First-principles data

Within r2SCAN+rVV10, rhombohedral lanthanum ferrite ((0001) biaxial strain, ε = +2.4%) is found to have an atomic volume of 12.5 Å³/atom. Measurements on unstrained LaFeO3 (Pnma) find a volume of 12.14 Å³/atom (275 K, diffraction).
Ta3Ti2W (Cmmm) was studied in PBEsol, where its electronic DOS in a window of about ±0.2 eV centered on the Fermi energy equals 1.295 states/eV per atom, its isotropic shear modulus μ (Hill approximation) equals 66.17 GPa, its Young's modulus (Voigt–Reuss–Hill average) equals 176.9 GPa, its ν (Hill average) equals 0.337, its longitudinal sound velocity vl (polycrystalline) equals 4.466 km/s and its polycrystalline shear wave velocity equals 2.215 km/s.
RbAuC2 (P4/mmm) (-4.5% [001] uniaxial strain, lateral dimensions fixed) was studied in PET-OMat-S+D3(BJ) (machine-learned potential), where its total energy per atom referenced to zero strain equals 70.79 meV per atom and its uniaxial stress (+ tensile, − compressive) equals -21.09 GPa.
Al5N2P3 (R3m) was studied in r2SCAN, where its E_form equals -0.74 eV per atom.
Au2GeO3 (Cc) was studied in MACE-MPA-0+D3(BJ) (machine-learned potential) (remark: without LO-TO splitting), where its maximum zone-center phonon frequency (no LO-TO splitting) equals 755 cm^-1.
AuIn (I41/amd) was studied in MS0, where its electronic DOS in a window of about ±0.2 eV centered on the Fermi energy equals 0.391 states/eV per atom and its average Fermi velocity equals 10.64 10⁵ m/s.
Within HSE06, KAlSbH (R3m) is found to have a theoretical bandgap energy of 2.38 eV.
Within r2SCAN, HfAuCuIn (F-43m) (in the unit cell of HfPdCuIn) is found to have a resistivity ρ at 300 K of 19.3 uOhm cm.
Within PBEsol, Ir2Hg5 (C2/m) is found to have a ΘD (elastic) of 151.9 K.
Ga3SeP2 (Immm) was studied in r2SCAN, where its frequency of the lowest Γ-point optical mode (negative values denote imaginary frequencies) equals 35.30 cm^-1.
Within HSE06, Ta2VCN2 (Ama2) is found to have an electronic DOS in a window of about ±0.4 eV centered on the Fermi energy of 0.197 states/eV per atom.
Within r2SCAN+D3(BJ)-ATM, CaPd3Ge (P4mm) is found to have a ρ0 × λ (∥ c) of 16.48 10⁻¹⁶ Ω m².
Within PET-OMat-S (machine-learned potential), Mo3Ru2Cu3 (P-4m2) (remark: without LO-TO splitting) is found to have a maximum zone-center phonon frequency (no LO-TO splitting) of 224 cm^-1.
HfPtCuSi2 (I-4m2) was studied in MACE-MPA-0 (machine-learned potential), where its bulk modulus K equals 181 GPa.
Within HSE06, AuGa (P2_1/m) is found to have a theoretical bandgap energy of 0.00 eV. Measurements on AuGa (Pnma) find a band gap of 0 eV (a metal, no gap).
Au3In4 (R-3m) was studied in PBEsol (remark: without LO-TO splitting), where its maximum zone-center phonon frequency (no LO-TO splitting) equals 134 cm^-1.
Within r2SCAN, ordered TaW0.5Mo1.5 (Amm2) is found to have a unit-cell edge length a of 3.192 Å, a lattice parameter b of 4.580 Å, a length of lattice vector c of 13.44 Å, a calculated density of 14.09 g cm⁻³ and a ⟨dNN⟩ of 2.719 Å.
Within sX-LDA, ordered Zr0.5Ti0.5PtSi (P-4m2) ((001) biaxial strain, ε = -4.5%) is found to have an atomic volume of 16.6 Å³/atom.
BaV2PdO8 (P-3) was studied in r2SCAN, where its harmonic mean of the directional hole effective masses equals 2.409 m_0.
SrAlAuS3 (Cmcm) was studied in DD-r2SCANH+SOC, where its theoretical Eg (direct) equals 2.894 eV.
Within r2SCAN, ZrTe (zirconium monotelluride) (Fm-3m) is found to have an atomic volume of 25.3 Å³/atom. Experimentally, ZrTe (P-6m2) has a volume of 23.68 Å³/atom (diffraction).
Within r2SCAN, NiGe (nickel germanide) (P2_13) is found to have a frequency of the lowest Γ-point optical mode (negative values denote imaginary frequencies) of 80.75 cm^-1.
Within r2SCAN, Ga4BAs5 (I-4m2) (+2% [100] uniaxial strain, lateral dimensions fixed) is found to have a total energy per atom referenced to zero strain of 3.958 meV per atom and a uniaxial stress (+ tensile, − compressive) of 2.983 GPa.
Within PET-OMat-S+D3(BJ) (machine-learned potential), Sr2CrNbO6 (C2/m) (uniaxially strained by +1% along [010]) (remark: not the ground state; without LO-TO splitting) is found to have a maximum zone-center phonon frequency (no LO-TO splitting) of 809 cm^-1.
TiTaCu2 (P2/m) was studied in PBEsol, where its calculated density equals 10.25 g cm⁻³, its ⟨dNN⟩ equals 2.695 Å, its unit-cell edge length a equals 4.660 Å, its lattice parameter b equals 2.707 Å, its length of lattice vector c equals 4.822 Å and its interaxial angle β in the conventional cell equals 108.6 °.
Rh7Pt (Fm-3m) was studied in GFN1-xTB (tight binding) (remark: without LO-TO splitting), where its maximum zone-center phonon frequency (no LO-TO splitting) equals 192 cm^-1.
BaSb2O6 (barium antimonate) (P4/mmm) ((001) biaxial strain, ε = -2%) was studied in MS1, where its atomic volume equals 13.9 Å³/atom. In the lab, unstrained BaSb2O6 (P-31m) shows a volume of 15.59 Å³/atom (294 K, diffraction).
NbNi4 (I4/m) was studied in rev-vdW-DF2, where its E_form equals -0.23 eV per atom.
c-boron nitride was studied in GFN1-xTB (tight binding), where its atomic volume equals 5.9 Å³/atom. As measured, BN (F-43m) has a volume of 5.91 Å³/atom (diffraction).
BaPdGaSi2 (I4mm) was studied in rev-vdW-DF2, where its electronic DOS in a window of about ±0.2 eV centered on the Fermi energy equals 0.317 states/eV per atom.
Within PBEsol, AlSnS2 (R-3m) is found to have a bulk resistivity × MFP, directional mean of 24.80 10⁻¹⁶ Ω m², a resistivity–mean free path product in the basal plane of 20.45 10⁻¹⁶ Ω m², a ρ0 × λ (∥ c) of 43.17 10⁻¹⁶ Ω m² and a ν (Hill average) of 0.329.
AgScSnS4 (Imma) was studied in PBEsol (remark: doubtful: the gap is so narrow that the bands may be crossed or inverted), where its theoretical bandgap energy equals 0.03 eV.